{"compound": "orthorhombic Na2O3Si", "space_group": "#36", "method": "GGA-PBE", "formation energy per atom [eV/atom]": -2.3, "lab value": "formation enthalpy -1528 kJ/mol (298.16 K, crystalline)"}
{"compound": "SrCu2O2", "space_group": "I41/amd", "method": "RPBE", "formation energy per atom [eV/atom]": -1.3}
{"compound": "CsCl-type CsI", "method": "r²SCAN+D3", "bulk modulus K [GPa]": 13, "lab value": "bulk modulus 12.9 GPa (CsCl structure, 298 K, from single-crystal elastic constants)"}
{"compound": "ErFeO3 orthoferrite", "method": "GGA-PBE", "remark": "4f moments left out", "site-resolved spin magnetic moment of Fe [μB]": 3.52, "lab value": "ordered moment 4.6 μB (for Fe, 43 K)"}
{"compound": "rock-salt AgBr", "space_group": "Fm-3m", "method": "PET-MAD (a learned potential that was trained on r²SCAN), at its own relaxed structure and not DFT's", "cell volume per atom [Å^3/atom]": 24, "lab value": "volume 24.07 Å³/atom (diffraction)"}
{"compound": "orthorhombic O3SeZn", "space_group": "#61", "method": "PBE+D3", "formation energy per atom [eV/atom]": -1.1, "lab value": "O3SeZn (β): formation enthalpy -652.7 kJ/mol, or -1.353 eV/atom (single crystal, 298.15 K, solution calorimetry)"}
{"compound": "monoclinic BaO11Ti5", "space_group": "#14", "method": "HSE", "cell volume per atom [Å^3/atom]": 12, "lab value": "volume 11.77 Å³/atom (diffraction)"}
{"compound": "monoclinic KS4SiYb", "space_group": "#4", "method": "r²SCAN", "remark": "in a magnetic state that probably isn't this functional's lowest, since another run in it finds one of lower formation energy", "cell volume per atom [Å^3/atom]": 25, "lab value": "volume 24.10 Å³/atom (298 K, diffraction)"}
{"compound": "monoclinic Ni3Sn4", "space_group": "#12", "method": "optB86b-vdW", "cell volume per atom [Å^3/atom]": 18, "lab value": "volume 17.86 Å³/atom (diffraction)"}
{"compound": "monoclinic CeClO4W", "space_group": "#7", "method": "r²SCAN+D3", "formation energy per atom [eV/atom]": -2.9}
{"compound": "rock-salt SSr", "space_group": "#225", "method": "HSE", "calculated E_gap [eV]": 3.5, "lab value": "band gap 4.1 eV (298 K)"}
{"compound": "NbCo3", "space_group": "P63mc", "method": "optB88-vdW", "a [Å]": 4.698, "unit-cell parameter c [Å]": 15.411}